Simulation summary

According to PBE, L12 Al₃Y has an avg. Fermi velocity v_F of 7.535 10⁵ m/s.

According to LDA (VWN), O3-NaCoO2 (R-3m) (+1% biaxial strain in the (0001) plane) (remark: doubtful) has a directionally averaged hole effective mass (harmonic mean) of 3.497 m_0.

At the GW (G₀W₀@PBEsol) level, the yttrium aluminum nitride YAlN₂ (P3m1) shows a calculated minimum direct band gap of 3.431 eV.

According to SevenNet-0 (machine-learned potential), CuTaW₂ intermetallic (P4mm) has a Hill shear modulus of 30.07 GPa, a VRH-averaged elastic modulus E of 86.36 GPa, an elastic modulus C11 of 258.4 GPa, an elastic modulus C12 of 236.3 GPa, an elastic modulus C13 of 204.5 GPa and an elastic modulus C33 of 233.2 GPa.

According to PBE, K2S (Fm-3m) has an average volume per atom of 35 Å3/atom. Experiment gives it a volume of 33.65 Å³/atom (diffraction).

At the LDA level, InAl2NAs2 (I-4m2) shows a formation energy per atom of -0.4 eV atom⁻¹.

According to GFN1-xTB (tight binding), Pt (Fm3̄m) has an average volume per atom of 17 Å3/atom. Measurements on it find a volume of 15.09 Å³/atom (diffraction).

According to PBEsol, ReSTe (F4̄3m) has a Hill shear modulus of 46.38 GPa, a VRH-averaged elastic modulus E of 116.9 GPa, an elastic modulus C11 of 134.5 GPa, an elastic modulus C12 of 54.53 GPa, an elastic modulus C44 of 51.20 GPa and a Poisson's ratio ν_H in the Hill approximation of 0.260.

According to PBEsol, hexagonal CdTe has a ρ of 5.821 g/cc, a mean NN distance of 2.811 angstrom, an a-axis lattice constant of 4.585 angstrom, a c lattice constant of 7.521 angstrom and an avg. NN distance at the Te site (4 neighbors) of 2.812 angstrom. When it is measured, the density is 5.9 g/cm³ (wurtzite, 300 K) and a = 4.57, c = 7.47 Å (hexagonal).

At the PBEsol level, the potassium lithium selenide KLiSe (P4/nmm) (biaxially strained by +0.75% in the (110) plane) shows a calculated band-gap energy of 2.5 eV.

At the r2SCAN level, rock-salt ZrN (Fm-3m) shows an electronic density of states near the Fermi level (within about 0.4 eV) of 0.320 states/eV per atom.

At the PBEsol level, TiCuCoAl intermetallic (P4mm) (remark: without LO-TO splitting) shows a highest phonon wavenumber at q = 0 (without LO–TO splitting) of 324 cm-1.

According to LDA, the barium hydride BaH₂ (Fm3̄m) has a Poisson's ratio ν_H in the Hill approximation of 0.273, an isotropic aggregate V_P of 3.810 km s⁻¹, a polycrystalline shear wave velocity of 2.128 km s⁻¹ and a θ_D from the mean sound velocity of 261.2 K.

At the PBE level, WC-type NTa (+2.25% uniaxial deformation along [11̄00], cell otherwise fixed) shows an electronic density of states near the Fermi level (within about 0.2 eV) of 0.031 states/eV per atom, a total energy per atom referenced to zero strain of 10.53 meV atom⁻¹ and a σ (uniaxial, tension positive) of 13.45 GPa.

At the GW (G₀W₀@PBE) level, the magnesium oxide MgO (Fm3̄m) (+1.5% [110]/[001] shear strain) shows a calculated minimum direct band gap of 7.106 eV. When unstrained MgO (Fm-3m) is measured, the band gap is 7.77 eV (reflectance).

At the LDA level, the calcium fluoride CaF₂ (Fm3̄m) shows an average volume per atom of 13 Å3/atom. In experiments on it, the volume is 13.59 Å³/atom (298 K, diffraction).

At the optB88-vdW level, the titanium aluminum nitride TiAlN₂ (P4̄m2) (remark: doubtful: it includes the strain energy of another functional's geometry) shows a formation energy per atom of -1.4 eV atom⁻¹.

According to PBEsol, AlCMo₂ (P6̄m2) has an elastic modulus C13 of 124.7 GPa, an elastic modulus C33 of 412.4 GPa, an elastic modulus C44 of 167.8 GPa, an isotropically averaged Drude plasma energy of 4.389 eV, an unscreened plasma energy in the basal plane of 5.099 eV and a Drude plasma frequency for light polarized along c of 2.407 eV.

At the WC level, bct In (under 1 GPa) shows an average volume per atom of 26 Å3/atom. Measurements on In (I4/mmm) at ambient pressure find a volume of 25.49 Å³/atom (diffraction).

At the r2SCAN level, Cs₂F₆Si (Fm3̄m) shows an average volume per atom of 19 Å3/atom. Experiment gives Cs2F6Si (Fm-3m) a volume of 19.52 Å³/atom (diffraction).

At the PBEsol level, TiNb₃ intermetallic (P4/mmm) (in the TiW₃ lattice) shows a mean NN distance of 2.723 angstrom and an avg. NN distance at the Nb site (8 neighbors) of 2.724 angstrom.

According to PET-OMAD-S (machine-learned potential), CaCd intermetallic (R3̄m) has a Poisson's ratio ν_H in the Hill approximation of 0.269, an isotropic aggregate V_P of 3.635 km s⁻¹, a polycrystalline shear wave velocity of 2.045 km s⁻¹ and a θ_D from the mean sound velocity of 226.6 K.

According to PBEsol, the barium iridium phosphide BaIr₂P₂ (I4/mmm) has a calculated band-gap energy of 0.0 eV.

At the r2SCAN level, Au₅Ag intermetallic (R32) shows a ρ of 17.27 g/cc, a mean NN distance of 2.885 angstrom, an a-axis lattice constant of 5.003 angstrom, a c lattice constant of 14.54 angstrom and an avg. NN distance at the Ag site (12 neighbors) of 2.916 angstrom.